With PBEsol+SOC, we obtain for FrCsAgAlCl6 [F-43m] (remark: without LO-TO splitting) a highest Γ-point phonon frequency of 310 cm⁻¹.
Calculations on AuPt$_6$Sb [Fm$\bar{3}$m] with GGA-PBEsol (remark: without LO-TO splitting) yield a highest Γ-point phonon frequency of 182 cm⁻¹.
With MACE-MPA-0+D3(BJ) (machine-learned potential), we obtain for rhombohedral Sb$_2$Te$_3$ [R$\bar{3}$m] (remark: without LO-TO splitting) a highest Γ-point phonon frequency of 174 cm⁻¹. Experimentally, Sb2Te3 (R-3m) has a highest zone-centre phonon of 165 cm⁻¹ (rhombohedral, Raman spectroscopy).
Calculations on Sc$_2$SbTe [R3m] with GGA-PBEsol (remark: without LO-TO splitting) yield a highest Γ-point phonon frequency of 230 cm⁻¹.
With HSE, we obtain for InMgBr$_2$Cl [P4/mmm] (remark: without LO-TO splitting) a highest Γ-point phonon frequency of 304 cm⁻¹.
Calculations on Nb$_2$CSb MAX phase [P6$_3$/mmc] with HSE (remark: without LO-TO splitting) yield a highest Γ-point phonon frequency of 617 cm⁻¹.
Calculations on WZnCa$_2$O$_6$ [I4/m] with PET-MAD-S 1.6 (machine-learned potential) (remark: without LO-TO splitting) yield a highest Γ-point phonon frequency of 843 cm⁻¹.
With r²SCAN, we obtain for GaFrO$_2$ [I$\bar{4}$2d] (under biaxial strain of -3.6% in the (001) plane, other dimensions fixed) (remark: without LO-TO splitting) a highest Γ-point phonon frequency of 878 cm⁻¹.
Calculations on Ba5Te3SSe [Cm] (+1.8% shear strain between [001] and [010]) with r²SCAN (remark: without LO-TO splitting) yield a highest Γ-point phonon frequency of 169 cm⁻¹.
Calculations on MnSi$_2$ [P6$_4$22] with r²SCAN (remark: without LO-TO splitting) yield a highest Γ-point phonon frequency of 477 cm⁻¹.
Calculations on ZrSn2Se6 [R-3] (on the lattice of TiSn2Se6) with rVV10 (remark: without LO-TO splitting) yield a highest Γ-point phonon frequency of 225 cm⁻¹.
With rVV10, we obtain for SrPb2O2I2 [C2/m] (+3% biaxial strain in the (001) plane, other dimensions held) (remark: without LO-TO splitting) a highest Γ-point phonon frequency of 381 cm⁻¹.
Calculations on K3Na6As2P [Immm] with HSE03 (remark: without LO-TO splitting) yield a highest Γ-point phonon frequency of 206 cm⁻¹.
With r²SCAN, we obtain for CaBi2ZrO6 [R3] (remark: without LO-TO splitting) a highest Γ-point phonon frequency of 647 cm⁻¹.
With GGA-PBEsol, we obtain for Cu$_4$ZrLi [F$\bar{4}$3m] (remark: without LO-TO splitting) a highest Γ-point phonon frequency of 362 cm⁻¹.
Calculations on H [Pa$\bar{3}$] (under 4 GPa) with rVV10 (remark: without LO-TO splitting) yield a highest Γ-point phonon frequency of 4379 cm⁻¹. As measured, H2 (P63/mmc) at ambient pressure has a highest zone-centre phonon of 4150 cm⁻¹ (coherent Raman spectroscopy of the Q1(0) vibron).
Calculations on Pd$_3$W [I4/mmm] (+2% strain along the [110] axis, no transverse cell relaxation) with HSE (remark: without LO-TO splitting) yield a highest Γ-point phonon frequency of 232 cm⁻¹.
With PBEsol+D3(BJ), we obtain for KTlF$_2$ [R$\bar{3}$m] (remark: without LO-TO splitting) a highest Γ-point phonon frequency of 277 cm⁻¹.
Calculations on BAl3P3As [Pm] with r²SCAN (remark: without LO-TO splitting) yield a highest Γ-point phonon frequency of 615 cm⁻¹.
Calculations on Mo$_2$HfO$_8$ [P$\bar{3}$m1] (-3.6% (0001) biaxial strain) with rVV10 (remark: without LO-TO splitting) yield a highest Γ-point phonon frequency of 1015 cm⁻¹.
With r²SCAN, we obtain for CuSrAsF [P4/nmm] (remark: without LO-TO splitting) a highest Γ-point phonon frequency of 295 cm⁻¹.
Calculations on NiRh$_2$YB [P4/mmm] (-2% strain applied along the [100] axis) with PET-MAD-S 1.6 (machine-learned potential) (remark: without LO-TO splitting) yield a highest Γ-point phonon frequency of 560 cm⁻¹.
Calculations on PtLuSi [Pnma] with GGA-PBEsol (remark: without LO-TO splitting) yield a highest Γ-point phonon frequency of 355 cm⁻¹.
Calculations on Mg2ZnSTe2 [Imm2] with PET-OMat-S (machine-learned potential) (remark: without LO-TO splitting) yield a highest Γ-point phonon frequency of 311 cm⁻¹.
With r²SCAN, we obtain for ordered Mg$_{1.5}$Zn$_{0.5}$SiO$_4$ [R$\bar{3}$m] (remark: without LO-TO splitting) a highest Γ-point phonon frequency of 833 cm⁻¹.
With r²SCAN, we obtain for ZnNaAsO$_4$ [I$\bar{4}$] (+2% strain along the [100] axis, no transverse cell relaxation) (remark: without LO-TO splitting) a highest Γ-point phonon frequency of 836 cm⁻¹.
With r²SCAN, we obtain for half-Heusler RhScTe (remark: without LO-TO splitting) a highest Γ-point phonon frequency of 226 cm⁻¹.
Calculations on Pt$_2$Ni [I4/mmm] with EAM (force field) (remark: without LO-TO splitting) yield a highest Γ-point phonon frequency of 230 cm⁻¹.
Calculations on ordered In$_{0.75}$Ga$_{0.25}$P$_{0.5}$Sb$_{0.5}$ [C2] (+2% (100) biaxial strain) with GGA-PBEsol (remark: without LO-TO splitting) yield a highest Γ-point phonon frequency of 323 cm⁻¹.
Calculations on Ca$_3$N$_2$ [P$\bar{3}$m1] with AM05 (remark: without LO-TO splitting) yield a highest Γ-point phonon frequency of 409 cm⁻¹.
With MACE-MPA-0 (machine-learned potential), we obtain for YGaAl2 [P4/mmm] (remark: without LO-TO splitting) a highest Γ-point phonon frequency of 264 cm⁻¹.
Calculations on Bi$_2$SrO$_4$ [R$\bar{3}$m] (+4.5% strain along the [11$\bar{2}$0] axis, no transverse cell relaxation) with rVV10 (remark: without LO-TO splitting) yield a highest Γ-point phonon frequency of 634 cm⁻¹.